- Mg4NiAg3 in P4/mmm: r²SCAN width of the hyperbolic region 0.00 eV, average interband ε₂ between 800 and 2500 nm 20
- magnesium tin fluoride (MgSnF$_4$) in C2/c: r2SCAN shifted to the HSE06 gap E$_{onset}$ (direct absorption, α = 1/μm) 5.01 eV, calculated onset–gap separation (E$_{onset}$ − E$_{gap}$) 0.44 eV, E$_{onset}$ (direct absorption, α = 10/μm) 5.17 eV, 589 nm absorption coefficient due to k-conserving transitions 0.00 per μm, theoretical maximum power conversion efficiency of a 0.5 μm thick solar cell from direct absorption 0.0 %
- CeGdO$_2$S in P3m1: r²SCAN V/N 18.1 A^3/atom
- Sr$_2$Au$_{17}$ intermetallic in R$\bar{3}$m: r²SCAN colour parameter L* 82, CIE a* 8, colour coordinate b* 15, CIELAB chroma C* 17
- paraelectric thiourea (CH$_4$N$_2$S): r2SCAN+rVV10 bulk modulus B 12 GPa; vs experiment: bulk modulus 7.56 GPa (single crystal, 293 K, from the ultrasonic elastic constants of Haussühl & Pähl)
- AgBi2SbO6 in R3: r²SCAN effective mass of electrons in the (001) plane 1.9 mₑ, electron effective mass along the c axis 1.6 mₑ
- barium gadolinium tungsten oxide (Ba$_6$Gd$_2$W$_3$O$_{18}$) in R$\bar{3}$m: r2SCAN shifted to the HSE06 gap ordinary index n$_o$ at 589 nm (E ⊥ c) 2.15, n$_c$(589 nm) 2.11
- lanthanum germanide (La$_3$Ge$_4$) in Cmcm: r²SCAN orbital-resolved DOS at E$_F$ for La 5d (eV⁻¹ per La atom) 0.58, orbital-resolved DOS at E$_F$ for La 4f (eV⁻¹ per La atom) 0.042, orbital-resolved DOS at E$_F$ for Ge 4s (eV⁻¹ per Ge atom) 0.024, orbital-resolved DOS at E$_F$ for Ge 4p (eV⁻¹ per Ge atom) 0.19
- LaY2Zn4Si4 in Immm: r²SCAN Zn–Si nearest-neighbor distance 2.33 Å, Y–Si nearest-neighbor distance 3.14 Å, La–Zn nearest-neighbor distance 3.15 Å
- VZn$_2$Al intermetallic in P4/mmm: r²SCAN formation energy -0.20 eV atom⁻¹
- sodium cerium titanium sulfide (Na$_3$Ce$_2$TiS$_6$) in C2/m: r²SCAN principal EFG component V$_{zz}$ at the Ti site 5.76 ×10²¹ V/m², EFG asymmetry parameter η at the Ti site 0.41, Ti quadrupolar coupling magnitude 34.4 MHz, Ti NQR frequency ν$_{NQR}$ (highest line) 7.24 MHz
- Mg$_3$InSn$_4$ intermetallic in P4/mmm: r²SCAN calculated band gap E$_g$ 0.00 eV